r2SCAN+rVV10 gives carbon (R3̄m, No. 166) (+1.2% shear deformation between [11̄00] and [112̄0]) a calculated bandgap energy of 0.00 eV. When unstrained C (diamond, Fd-3m) is measured, the band gap is 5.4 eV (0 K).

HSE06 predicts that Mg2Hg3S5 (I-4m2) has a calculated bandgap energy of 1.67 eV.

HSE06 predicts that S6 Se2 Ti1 W3 (R3̄m, No. 166) has a calculated bandgap energy of 0.00 eV.

LDA gives C₇H₇BrO₄ (P1̄, No. 2) a calculated bandgap energy of 2.64 eV.

r²SCAN gives Ag1 Cd1 Y1 (C2/m, No. 12) (using the YAgAl cell parameters) a calculated bandgap energy of 0.00 eV.

rVV10 gives C₄H₈CuN₂O₄ (P2₁/c, No. 14) (under an applied pressure of 6 GPa) a calculated bandgap energy of 0.82 eV.

GW (G0W0@r2SCAN) gives ordered ZrPtSn₀.₂₅Ge₀.₂₅Si₀.₅ (Pm, No. 6) (uniaxially strained by +2.4% along [001]) a calculated bandgap energy of 1.45 eV.

r²SCAN gives Lu2 O1 Sn1 (P4/nmm, No. 129) (uniaxially strained by +3% along [110]) a calculated bandgap energy of 0.00 eV.

GW (G0W0@PBEsol) predicts that S1 Te5 Zn6 (P3m1, No. 156) (+3% biaxial strain parallel to (101̄0)) has a calculated bandgap energy of 1.02 eV.

DD-RSH-CAM gives lithium aluminum selenide (I4̄2d, No. 122) (uniaxially strained by -2.4% along [100]) a calculated bandgap energy of 4.60 eV. Experimentally, unstrained LiAlSe2 (Pna21) has a band gap of 3.6 eV (powder, optical band gap).

PBEsol+D3(BJ) gives Ga1 In1 Se3 Te1 Zn1 (P1, No. 1) (+2.4% [100] uniaxial strain, lateral dimensions fixed) a calculated bandgap energy of 1.06 eV.

N12-SX gives WMoSe4 (Cmm2) a calculated bandgap energy of 1.53 eV. Experiment gives Mo0.5W0.5Se2 (monolayer, P63/mmc) an optical gap of 1.57 eV (monolayer, 300 K, photoluminescence).

HSEsol gives lanthanum stannate pyrochlore (+3% [110] uniaxial strain, lateral dimensions fixed) a calculated bandgap energy of 4.03 eV. When unstrained La2Sn2O7 (cubic, Fd-3m) is measured, the optical gap is 3.93 eV (hydrothermal powder, 13 nm crystallites, from absorption edge, UV-vis diffuse reflectance).

HSE06 gives Ag3 Au1 Sb4 Te4 (P1, No. 1) (Cm ordering) a calculated bandgap energy of 0.00 eV.

HISS predicts that C₁₀H₁₆N₂O₂ (P1̄, No. 2) has a calculated bandgap energy of 4.56 eV.

LDA predicts that Mn1 Ni1 Pt1 Rh1 (Pmmm, No. 47) has a calculated bandgap energy of 0.00 eV.